When In3PAs2 (space group I-4m2) is calculated with GGA-PBE, the G_H is 26.77 GPa, the E_Hill is 68.51 GPa, the single-crystal elastic constant C11 is 92.97 GPa, the single-crystal elastic constant C12 is 22.68 GPa, the single-crystal elastic constant C13 is 39.92 GPa and the single-crystal elastic constant C33 is 75.35 GPa.
We ran MACE-MPA-0+D3(BJ) (machine-learned potential) on ordered InP0.125As0.875 (space group I-42m) and found that its G_H is 21.43 GPa, its E_Hill is 57.46 GPa, its single-crystal elastic constant C11 is 75.43 GPa, its single-crystal elastic constant C12 is 52.48 GPa, its single-crystal elastic constant C13 is 52.44 GPa and its single-crystal elastic constant C33 is 75.01 GPa.
We ran GGA-PBE on AuNiSn2 (space group P-6m2) (-1.2% biaxial strain in the (0001) plane) and found that its DOS near E_F (about ±0.2 eV) is 0.403 states/eV per atom, its elastic strain energy is 2.471 meV/atom and its mean in-plane stress (negative in compression) is -1.716 GPa.
We ran GGA-PBE on Hf2SnSiO8 (space group I-4m2) and found that its directionally averaged hole effective mass (harmonic mean) is 3.723 m_0.
When BaSrZr2O6 (space group Amm2) is calculated with MACE-MPA-0 (machine-learned potential), the lowest zone-centre optic mode frequency (negative when imaginary) is -38.94 1/cm.
We ran GGA-PBEsol on titanium orthosilicate (space group I-4) (remark: doubtful) and found that its effective mass of electrons is 3.62 m_0.
When In2AlP2As (space group Cm) (uniaxially strained by +1% along [010]) is calculated with GGA-PBEsol, the calculated band gap is 0.90 eV.
When Ag2CuSn (space group Pmm2) (at a pressure of 15 GPa) is calculated with GGA-PBE, the d_max from Ag to its first coordination shell is 2.906 Å and the volumetric strain is -11.70 %.
We ran GGA-PBE on CuCrWS4 (space group P2/m) and found that its density is 5.252 g/cm3, its average nearest-neighbor distance ⟨d_NN⟩ is 2.289 Å, its a is 5.710 Å, its lattice parameter b is 3.330 Å, its unit cell dimension c is 7.215 Å and its β (conventional cell) is 99.80 °.
We ran GGA-PBEsol on Ru2CoSn (space group Pm-3m) and found that its density is 11.08 g/cm3, its average nearest-neighbor distance ⟨d_NN⟩ is 2.591 Å and its a is 6.107 Å.
When PtFe (space group Pm-3m) is calculated with GGA-PBE (remark: not the ground state), the DOS near E_F (about ±0.2 eV) is 1.284 states/eV per atom, the Fermi velocity averaged over the Fermi surface is 3.355 10⁵ m/s, the spin polarization near the Fermi level is -76.42 % and the largest on-site spin moment is 3.261 μB. In experiments on PtFe (CuAuI type, P4/mmm), the ordered moment is 2.8 μB (for Fe, 300 K, ordered, moment parallel to c, neutron diffraction).
We ran GGA-PBEsol on SrIrCd4 (space group Pmma) (-1.5% biaxial strain in the (001) plane) and found that its mean atomic volume is 22.7 Å³ per atom.
When Ag2NiF5 (space group C2/c) is calculated with PBE+U, the mean atomic volume is 13.7 Å³ per atom.
When high-temperature hexagonal CsCuCl3 (space group P63/mmc) (at 1 GPa) is calculated with GGA-PBE, the DOS near E_F (about ±0.2 eV) is 0.765 states/eV per atom, the spin polarization near the Fermi level is -97.04 % and the largest on-site spin moment is 0.528 μB. As measured, CsCuCl3 (hexagonal, P6122) at ambient pressure has an ordered moment of 0.58 μB (for Cu, 4.2 K).
We ran r²SCAN on VIrSi2 (space group Pmc21) and found that its a is 3.885 Å, its lattice parameter b is 4.538 Å, its unit cell dimension c is 6.076 Å, its density is 9.280 g/cm3, its average nearest-neighbor distance ⟨d_NN⟩ is 2.343 Å and its minimum first-shell distance around Si is 2.341 Å.
We ran GGA-PBE on ordered Si0.5Ge0.5 (space group P-3m1) and found that its effective mass of electrons is 0.22 m_0.
We ran HSE06+D3(BJ) on MgCdHg3Se5 (space group Imm2) and found that its calculated smallest valence-to-conduction band gap at the same k-point is 0.827 eV.
We ran PET-OMat-S (machine-learned potential) on MnP4 (space group I4/mmm) (started as I4/mmm) (remark: not the ground state) and found that its mean atomic volume is 15.0 Å³ per atom. Experiment gives MnP4 (P-1) a volume of 14.60 Å³/atom (diffraction).
We ran MACE-MPA-0 (machine-learned potential) on Na2MnCoAs2 (space group P-4m2) (+0.8% equibiaxial strain in (110)) and found that its mean atomic volume is 18.8 Å³ per atom.
When ordered Sn0.2Si0.8C (space group P3m1) is calculated with GFN1-xTB (tight binding), the bulk modulus is 199 GPa.
We ran LAK on rhombohedral boron carbide and found that its mean atomic volume is 7.5 Å³ per atom.
When perovskite europium titanate (space group Pm-3m) is calculated with PW91, the magnetic moment per atom is 1.37 μ_B/atom. When EuTiO3 (perovskite, slightly tetragonal at low temperature, I4/mcm) is measured, the saturation moment per atom is 1.346 μB (powder, SQUID magnetometry).
When LiBiGe2O6 (space group P4/mmm) is calculated with GGA-PBE, the ΔH_f is -1.39 eV atom⁻¹.
We ran HSEsol on In2Al3As5 (space group R3m) and found that its calculated band gap is 1.49 eV.
We ran MEAM (force field) on Mn (space group Im-3m) and found that its E − E_fcc is 10.16 meV/atom.
We ran rev-vdW-DF2 on lead chloride (space group Cmce) and found that its calculated smallest valence-to-conduction band gap at the same k-point is 2.964 eV. Experimentally, PbCl2 (Pnma) has a band gap of 4.86 eV (probably a direct gap, at an unstated temperature, from optical spectra, on microcrystals embedded in NaCl).
When AuCuSn2 (space group P-3m1) is calculated with GGA-PBEsol, the a is 4.229 Å, the unit cell dimension c is 5.237 Å, the density is 10.19 g/cm3, the average nearest-neighbor distance ⟨d_NN⟩ is 2.669 Å, the minimum first-shell distance around Cu is 2.619 Å and the d_max from Cu to its first coordination shell is 2.719 Å. As measured, it has a = 4.26, c = 5.269 Å (single crystal, X-ray diffraction).
We ran r²SCAN+SOC on Lu4IrCuZn2 (space group R-3m) (remark: doubtful) and found that its DOS near E_F (about ±0.2 eV) is 0.388 states/eV per atom.
When Sb2GaP2As (space group P3m1) (on the lattice of In2GaP2As) is calculated with GGA-PBE, the DOS near E_F (about ±0.2 eV) is 0.472 states/eV per atom.
We ran GGA-PBE on Na3PtO2 (space group P42/mnm) and found that its calculated band gap is 0.00 eV.
When elpasolite (dipotassium sodium hexafluoroaluminate) is calculated with WC, the effective mass of electrons is 0.54 m_0.
We ran DFT-LDA on HfSSe (space group P3m1) (+4.5% shear strain between [1-100] and [11-20]) (remark: without LO-TO splitting) and found that its top zone-centre optical mode is 312 1/cm.